AlAs (space group Pa-3), (001) surface, 3.5 Å film | DFT-PBEsol | electron affinity 3.84 eV; vs measured: AlAs (F-43m): electron affinity = 3.5 eV (300 K)
Sc2In2AlN5 (space group R3m), neutral indium vacancy (site 2 of 2), calculated in a cell of 40 atoms | DFT-PBEsol | average outward relaxation of the first-neighbor shell around the defect 0.101 Å | largest displacement magnitude among host-lattice atoms 0.117 Å
zirconium oxysulfide (ZrOS) (space group P3m1), atomically thin sheet, 2-layer-thick film | rev-vdW-DF2 | calculated smallest direct gap 0.428 eV
Mo2S3Se (space group P-3m1), neutral sulfur vacancy (site 1 of 3), calculated in a cell of 36 atoms | B3LYP | calculated largest Eg near the Fermi energy 0.712 eV | calculated occupied-unoccupied gap 0.712 eV; vs measured: Mo2S3Se (alloy, P63/mmc): optical gap = 1.79 eV (1 layer, photoluminescence)
(001)-oriented ScInN2 surface (space group I4_1/amd), 9.1 Å slab | DFT-PBEsol | VBM depth below vacuum 3.88 eV
Li2TaNbO6 (space group C2) | DFT-PBE | crystal density 5.100 g/cm³ | average nearest-neighbour interatomic distance 1.985 Å | lattice constant a 5.096 Å | b-axis length 9.711 Å | unit cell dimension c 5.140 Å | ∠(a, c) of the conventional cell 100.8 degrees
(11-20)-oriented In2PSb surface (space group R3m), 6.7 Å slab | DFT-PBEsol | calculated bandgap energy 0.32 eV
(110)-oriented zinc-blende gallium phosphide surface (space group F-43m), 3.9 Å slab | HSE06@PBE | electron affinity 3.44 eV; vs measured: electron affinity = 3.45 eV (single crystal, (110) face, cleaved surface, approximate preliminary value, photoemission)
ScGa3In2N6 (space group Pm) | RPBE | conduction-band effective mass 0.26 m0
carbon (C) (space group R-3m), atomically thin sheet, 2-layer-thick film | r2SCAN+rVV10 (remark: doubtful) | E_vac − EF 4.31 eV; vs measured: C (graphene, P63/mmc): work function = 4.34 eV (monolayer, film)
(110)-oriented GeSiO4 surface (space group I4_1md), 6.5 Å slab | DFT-PBEsol | VBM depth below vacuum 8.52 eV
iron(III) oxide (Fe2O3) (space group R-3c) | DFT-PBE | net magnetization 0.40 μ_B/atom; vs measured: Fe2O3 (γ (maghemite), cubic): saturation moment per atom = 0.48 μB
PbSiGe2 (space group Pmn2_1) | DFT-PBE | cell volume per atom 27.0 Å³ per atom
Hf2CSi (space group Imm2) | LDA+SOC | electronic DOS in a window of about ±0.4 eV centered on the Fermi energy 0.658 states/eV per atom
(10-11)-oriented BaTl2 surface (space group P6_3/mmc), 8.0 Å slab | vdW-DF-C09 | E_vac − EF 2.83 eV
FeRu3, (0001) film, about 8 Å thick, with Pd for the outermost Fe | DFT-PBEsol (remark: doubtful) | largest atomic spin magnetic moment 0.324 Bohr magnetons
Ta6C2N (space group P312) | DFT-PBEsol (remark: doubtful: it includes the strain energy of another functional's geometry) | energy of mixing ΔE_mix (reference states: Ta2N and Ta2C, both in space group P-31m) -15.54 meV/atom
4H-SnS2 (space group P63mc), As substituting for S (site 1 of 2), 6.25% As | PBE0 | calculated largest Eg near the Fermi energy 0.519 eV | calculated occupied-unoccupied gap 0.000 eV | total spin moment per cell 1 Bohr magnetons | largest atomic spin magnetic moment 0.284 Bohr magnetons; vs measured: undoped SnS2 (4-layer polytype, P63mc): band gap = 2.22 eV (optical absorption)
AgCu5Sn2 (space group Pmm2), cadmium replacing tin (site 1 of 2), doped with 25% cadmium | DFT-r2SCAN | electronic DOS in a window of about ±0.4 eV centered on the Fermi energy 0.269 states/eV per atom
tungsten disulfide (WS2), neutral sulfur vacancy in a sheet, 36-atom host supercell, S-rich regime | DFT-PBEsol (remark: doubtful: it includes the strain energy of another functional's geometry) | defect formation enthalpy ΔHf 3.23 eV
Ge5C (space group I-4m2), gallium replacing carbon, 1 out of 5 | DFT-PBEsol | electronic DOS in a window of about ±0.4 eV centered on the Fermi energy 0.149 states/eV per atom
(100)-oriented PtNi3 surface (space group C2/m), 8.5 Å slab | DFT-PBE | calculated bandgap energy 0.00 eV
AlGa5Se6, neutral selenium antisite on the gallium site (site 3 of 3) in a sheet, calculated in a cell of 36 atoms | HSE06@PBE (remark: doubtful) | VBM depth below vacuum 5.71 eV
(110)-oriented Ru2CoPtAl4 surface (space group P4/mmm), 6.3 Å slab | DFT-PBEsol | E_vac − EF 4.92 eV
(100)-oriented SnPb3Se2Te2 surface (space group C2/m), 7.2 Å slab | PET-OMat-S (machine-learned potential) | E_surf 0.32 J/m2
Ga4P2AsSb (space group R3m), silicon replacing antimony, 1 out of 4 | DFT-PBEsol (remark: doubtful: the moment doesn't fit the electron count, so bands are partly filled on this k-mesh) | calculated occupied-unoccupied gap 0.000 eV
CuPt-ordered InGaP2 (space group R3m) | DFT-PBEsol | ΔHf -0.15 eV atom⁻¹
(110)-oriented thortveitite-type lutetium pyrosilicate surface, 10.6 Å slab | HSE06@PBE | calculated smallest direct gap 5.927 eV; vs measured: bulk Lu2Si2O7 (C2/m): optical gap = 7.15 eV (10 K, exciton peak in synchrotron VUV luminescence excitation)
Hf3TiC2N2 (space group P4mm), neutral C vacancy (next to 5 Hf and 1 Ti), 32-atom cell | DFT-PBE | average outward relaxation of the first-neighbor shell around the defect 0.083 Å | largest displacement magnitude among host-lattice atoms 0.157 Å
Mg5ZnCdSe7 (space group Imm2), neutral selenium vacancy (site 2 of 7), 28-atom host supercell, chemical potentials taken from the elemental phases | DFT-r2SCAN | defect formation enthalpy ΔHf 3.09 eV
Hf3TiSe8 (space group P2/m), bromine replacing selenium (site 3 of 4), 1 out of 16 | optB88-vdW | substitutional energy -0.22 eV
(110)-oriented Ta3Mo3N4 surface (space group P4mm), 4.3 Å slab | DFT-PBEsol | E_surf 2.19 J/m2